With PET-OMAD-S (machine-learned potential), we obtain for rhombohedral CdPbSSe [R3m] a volume per atom of 23.8 Å^3/atom.

With vdW-DF-cx, we obtain for cubic Sc3CdC [Pm-3m] a volume per atom of 18.4 Å^3/atom.

With SevenNet-l3i5 (machine-learned potential), we obtain for Ti2NbVO8 [Immm] a volume per atom of 11.2 Å^3/atom.

With PBEsol, we obtain for NaNbO3 [R3c] a volume per atom of 11.9 Å^3/atom. In experiments on it, the volume is 11.93 Å³/atom (84 K, diffraction).

Calculations on CdZnSSe [R3m] with PBEsol yield a volume per atom of 23.4 Å^3/atom.

Calculations on tetragonal RuFe2Ni [P4/mmm] with PBE yield a volume per atom of 12.3 Å^3/atom.

Calculations on hexagonal cadmium(II) sulfide with PET-OMAD-S+D3(BJ) (machine-learned potential) yield a volume per atom of 24.0 Å^3/atom. Measurements on it find a volume of 25.12 Å³/atom (diffraction).

Calculations on orthorhombic Mg3Cu5 [Amm2] with PET-MAD-S 1.6 (machine-learned potential) yield a volume per atom of 14.3 Å^3/atom.